Task: estimate the r2SCAN meta-GGA result for palmierite-type Ba3Nb2O8 in R-3m.
Answer: volume 17 Å³/atom
When it is measured, the volume is 17.29 Å³/atom (diffraction).

Q: What does r2SCAN meta-GGA give for Ti2CoSb in P21/m?
A: The volume is 17 Å³/atom.

Q: What does DFT (PBEsol) give for tetragonal RuYSr2O6 in P4/mmm, tetragonal?
A: The volume is 14 Å³/atom.

Q: What does HSE06 hybrid DFT give for Nb3Al2Mo4 in P-3m1 (-1.5% uniaxial strain along [1-100])?
A: The volume is 16 Å³/atom.

Task: estimate the PET-OMat-S (machine-learned potential) result for L12 GaFe3 (-1.5% uniaxial strain along [111]).
Answer: volume 12 Å³/atom
In the lab, unstrained GaFe3 (Pm-3m) shows a volume of 12.67 Å³/atom (diffraction).

Q: What does HSE06+D3 give for monoclinic C2H9N4O4As in Cc, monoclinic?
A: The volume is 9 Å³/atom.

Q: What does PET-OMat-S (machine-learned potential) give for rhombohedral IrCo3Ta2 in R-3m, rhombohedral?
A: The volume is 14 Å³/atom.

Task: estimate the r2SCAN meta-GGA result for chalcopyrite CuBSe2 in I-42d, tetragonal (+0.5% biaxial strain in the (100) plane).
Answer: volume 17 Å³/atom